Calculated properties

Task: estimate the DFT-HSE06 result for TlMg2OsO6 (P-31c).
Answer: largest atom-resolved magnetic moment 1.41 Bohr magnetons, Js 0.00 T and energy gain of the FM state over the most stable alternative spin configuration -40.2 meV per magnetic atom

Experiment gives MnWO4 (P2/c) an ordered moment of 4.6 μB (for Mn, at a low temperature, by neutron powder diffraction, on a polycrystal).
Task: estimate the r2SCAN+U result for MnWO4 (I41md).
Answer: largest atom-resolved magnetic moment 4.05 Bohr magnetons, Js 0.00 T and energy gain of the FM state over the most stable alternative spin configuration -12 meV per magnetic atom

Task: estimate the DFT-PBEsol result for hexagonal Lu₂Fe₃Ru (P6₃/mmc).
Answer: largest atom-resolved magnetic moment 1.67 Bohr magnetons, Js 0.00 T, magnitude of the spin polarisation of the Fermi-level density of states 0.00 % and energy gain of the FM state over the most stable alternative spin configuration -14 meV per magnetic atom

Task: estimate the r2SCAN+U result for monoclinic K₂Mn₇Fe₄O₂₀(OH)₂ (Cm).
Answer: largest atom-resolved magnetic moment 3.95 Bohr magnetons, Js 0.34 T and energy gain of the FM state over the most stable alternative spin configuration -85 meV per magnetic atom

Task: estimate the DFT-r2SCAN result for monoclinic LiMnOs₃ (C2/m).
Answer: largest atom-resolved magnetic moment 3.64 Bohr magnetons, Js 0.00 T, magnitude of the spin polarisation of the Fermi-level density of states 0.00 % and energy gain of the FM state over the most stable alternative spin configuration -163 meV per magnetic atom

Q: What does DFT-r2SCAN give for tetragonal MoRu₄₀Si₃₉ (I4/m) (remark: the magnetic order is undecided)?
A: The largest atom-resolved magnetic moment is 1.30 Bohr magnetons, the Js is 0.02 T, the magnitude of the spin polarisation of the Fermi-level density of states is 13 % and the energy gain of the FM state over the most stable alternative spin configuration is 0.0 meV per magnetic atom.

Task: estimate the r2SCAN+U result for rhombohedral V₅O₆ (R3̄).
Answer: largest atom-resolved magnetic moment 1.91 Bohr magnetons, Js 0.00 T and energy gain of the FM state over the most stable alternative spin configuration -165 meV per magnetic atom

Q: What does r2SCAN+U give for monoclinic Li₃Mn₉O₁₆ (C2) (remark: the magnetic order is undecided)?
A: The largest atom-resolved magnetic moment is 3.93 Bohr magnetons, the Js is 0.97 T, the magnitude of the spin polarisation of the Fermi-level density of states is 100 % and the energy gain of the FM state over the most stable alternative spin configuration is -1 meV per magnetic atom.

Q: What does r2SCAN+rVV10 give for monoclinic FePb₂Sb (C2/m) (remark: the magnetic order is undecided)?
A: The largest atom-resolved magnetic moment is 2.93 Bohr magnetons and the magnitude of the spin polarisation of the Fermi-level density of states is 21 %.

Q: What does DFT-r2SCAN give for SrTi2H6 (P21/m)?
A: The largest atom-resolved magnetic moment is 0.35 Bohr magnetons, the Js is 0.00 T and the magnitude of the spin polarisation of the Fermi-level density of states is 0.00 %.

Q: What does DFT-r2SCAN give for monoclinic CoSnGe (P2₁)?
A: The largest atom-resolved magnetic moment is 1.11 Bohr magnetons, the Js is 0.02 T, the magnitude of the spin polarisation of the Fermi-level density of states is 27 % and the energy gain of the FM state over the most stable alternative spin configuration is -38 meV per magnetic atom.

Q: What does DFT-HSE06 give for Sr2YMn2FeO9 (P-3c1)?
A: The largest atom-resolved magnetic moment is 3.95 Bohr magnetons, the Js is 0.00 T and the energy gain of the FM state over the most stable alternative spin configuration is -3 meV per magnetic atom.

Task: estimate the DFT-r2SCAN result for Co2Ni (P-3m1).
Answer: largest atom-resolved magnetic moment 2.08 Bohr magnetons, Js 1.65 T, magnitude of the spin polarisation of the Fermi-level density of states 54 % and energy gain of the FM state over the most stable alternative spin configuration 199 meV per magnetic atom

Q: What does r2SCAN+U give for hexagonal FeAlRh₂O₆ (P6̄m2)?
A: The largest atom-resolved magnetic moment is 3.68 Bohr magnetons, the Js is 0.00 T and the energy gain of the FM state over the most stable alternative spin configuration is -302.5 meV per magnetic atom.

Task: estimate the DFT-r2SCAN result for monoclinic CaAl₂TaS₆ (P2₁).
Answer: largest atom-resolved magnetic moment 0.35 Bohr magnetons, Js 0.00 T and energy gain of the FM state over the most stable alternative spin configuration -24 meV per magnetic atom

Task: estimate the DFT-r2SCAN result for trigonal LiPbMnTa₂S₅ (P3m1).
Answer: largest atom-resolved magnetic moment 3.88 Bohr magnetons, Js 0.00 T, magnitude of the spin polarisation of the Fermi-level density of states 0.00 % and energy gain of the FM state over the most stable alternative spin configuration -264 meV per magnetic atom

Q: What does DFT-r2SCAN give for hexagonal YCoGe (P6̄2m) (remark: the magnetic order is undecided)?
A: The largest atom-resolved magnetic moment is 1.71 Bohr magnetons, the Js is 0.00 T, the magnitude of the spin polarisation of the Fermi-level density of states is 0.00 % and the energy gain of the FM state over the most stable alternative spin configuration is -80 meV per magnetic atom.

Task: estimate the DFT-r2SCAN result for monoclinic CaRu₂O₅ (P2₁/c) (remark: the magnetic order is undecided).
Answer: largest atom-resolved magnetic moment 1.14 Bohr magnetons, Js 0.21 T and magnitude of the spin polarisation of the Fermi-level density of states 79 %

Task: estimate the DFT-r2SCAN result for monoclinic Nd₂TiVO₆ (P2/c) (remark: 4f moments left out).
Answer: largest atom-resolved magnetic moment 1.90 Bohr magnetons, Js 0.00 T and energy gain of the FM state over the most stable alternative spin configuration -35 meV per magnetic atom

Task: estimate the DFT-r2SCAN result for tetragonal MnAu₆Zn (P4/mmm).
Answer: largest atom-resolved magnetic moment 4.33 Bohr magnetons, Js 0.00 T, magnitude of the spin polarisation of the Fermi-level density of states 0.00 % and energy gain of the FM state over the most stable alternative spin configuration -35 meV per magnetic atom

Task: estimate the DFT-r2SCAN result for rhombohedral Co₃RhSi₂ (R3̄m) (remark: the magnetic order is undecided).
Answer: largest atom-resolved magnetic moment 1.77 Bohr magnetons, Js 0.61 T, magnitude of the spin polarisation of the Fermi-level density of states 37 % and energy gain of the FM state over the most stable alternative spin configuration 0.0 meV per magnetic atom

Task: estimate the DFT-r2SCAN result for tetragonal YMo₄Fe₈ (I4/mmm).
Answer: largest atom-resolved magnetic moment 2.80 Bohr magnetons, Js 1.13 T, magnitude of the spin polarisation of the Fermi-level density of states 8 % and energy gain of the FM state over the most stable alternative spin configuration 110 meV per magnetic atom

Q: What does DFT-r2SCAN give for BaNi (Cmcm) (remark: the magnetic order is undecided)?
A: The largest atom-resolved magnetic moment is 0.19 Bohr magnetons, the Js is 0.00 T, the magnitude of the spin polarisation of the Fermi-level density of states is 0.00 % and the energy gain of the FM state over the most stable alternative spin configuration is -0.9 meV per magnetic atom.

Q: What does DFT-r2SCAN give for cubic Ti₄Fe₃CoSb₄ (P4̄3m)?
A: The largest atom-resolved magnetic moment is 1.92 Bohr magnetons, the Js is 0.16 T, the magnitude of the spin polarisation of the Fermi-level density of states is 95 % and the energy gain of the FM state over the most stable alternative spin configuration is 19 meV per magnetic atom.